* Mg₃STe₂ (I4̄m2, no. 119): LAK computed bandgap 2.88 eV
* SnTiS₄ (Pc, no. 7), +2.4% biaxial strain parallel to (001), zero out-of-plane strain: DFT (PBE) (remark: doubtful: the gap is so narrow that the bands may be crossed or inverted) computed bandgap 0.10 eV
* Bi₄O₃S₃ (P2/m, no. 10): hybrid DFT (HSE06) computed bandgap 1.16 eV
* hexagonal-diamond Ge (P63/mmc): hybrid DFT (HSE06) computed bandgap 0.40 eV
* Hf₂LaKO₆ (Pmm2, no. 25): hybrid DFT (HSE06) computed bandgap 5.15 eV
* MgSiNi₃ (Pm3̄m, no. 221): revTPSS computed bandgap 0.00 eV
* zincblende TiC: GW (G₀W₀@LDA) computed bandgap 0.79 eV
* PbAl₂SrO₆ (P4/mmm, no. 123), under 16 GPa pressure: RPBE+D3 computed bandgap 0.00 eV
* FeMoB (Fmmm, no. 69): DFT (PBE) computed bandgap 0.00 eV
* 6H-SiC (P63mc), started as P63mc (form 2): DFT (r2SCAN) computed bandgap 2.40 eV [experiment: band gap 2.86 eV (6H, 300 K)]
* TiBa₃O₅ (I4/mcm, no. 140): LAK computed bandgap 3.13 eV
* Mn2CuCoGe2 (P-6m2), +0.8% uniaxial strain along [1-100]: DFT (PBE) computed bandgap 0.00 eV
* VLiCs₂S₄ (Fddd, no. 70), uniaxial strain ε = -1.2% along [010]: DFT (PBE) computed bandgap 1.61 eV
* epsilon-FeSi, uniaxial strain ε = -2% along [001]: HSEsol (remark: doubtful: the step to a band edge, which was taken from another method's bands, may not hold here) computed bandgap 1.32 eV [experiment: unstrained FeSi (cubic, P213): band gap 0.06 eV (single crystal, electrical resistivity)]
* VNb₃Ta₂N₆ (P3m1, no. 156), P3m1 ordering, 0% unlike pairs: DFT (PBEsol) computed bandgap 0.00 eV
* cubic ZnTe: HSE06@PBE computed bandgap 2.23 eV [experiment: band gap 2.3 eV (zincblende)]
* ZnZrP (P6̄2m, no. 189), uniaxial strain ε = +2.4% along [0001]: DFT (PBE) computed bandgap 0.00 eV
* PdPt (R3̄m, no. 166), same cell size and shape as FePd: DFT (PBE) computed bandgap 0.00 eV
* Ge4S2SeTe (Pm): GLLB-SC computed bandgap 1.11 eV
* SnCs₂SiO₄ (P3̄m1, no. 164): PW91 computed bandgap 0.00 eV
* KSrHfBiO6 (F-43m): GLLB-SC computed bandgap 3.02 eV
* Sc₂ZnO₄ (Fd3̄m, no. 227): DFT-LDA computed bandgap 2.97 eV
* Hf₂SrSnO₆ (Amm2, no. 38): PBE0@PBE computed bandgap 5.23 eV
* Mo₂Zr₃N₅ (R3̄m, no. 166), under 4 GPa pressure: DFT (PBE) computed bandgap 0.00 eV
* MoTi₃Si₃Ge (Pm, no. 6), +3% (001) biaxial strain: DFT (PBEsol) computed bandgap 0.00 eV
* VInTe₃ (P3m1, no. 156), +2% biaxial strain parallel to (0001), zero out-of-plane strain: PBE+D3(BJ) computed bandgap 0.00 eV
* TiHfSrBaO₆ (Cm, no. 8), uniaxial strain ε = -2% along [001]: DFT (r2SCAN) computed bandgap 2.87 eV
* Zn₄CdMg₃O₈ (Pm, no. 6): PBE0@PBE computed bandgap 3.60 eV
* K3ClI2 (P-3m1), +2.4% biaxial strain in the (11-20) plane, other dimensions held: PBE0 computed bandgap 5.34 eV
* TlCs₄F₅ (C2/m, no. 12): DFT (r2SCAN) computed bandgap 4.84 eV
* Mo4SeS (P-3m1): r²SCAN+rVV10 computed bandgap 0.00 eV
* Al₂TeSe (R3m, no. 160): DFT-LDA computed bandgap 0.90 eV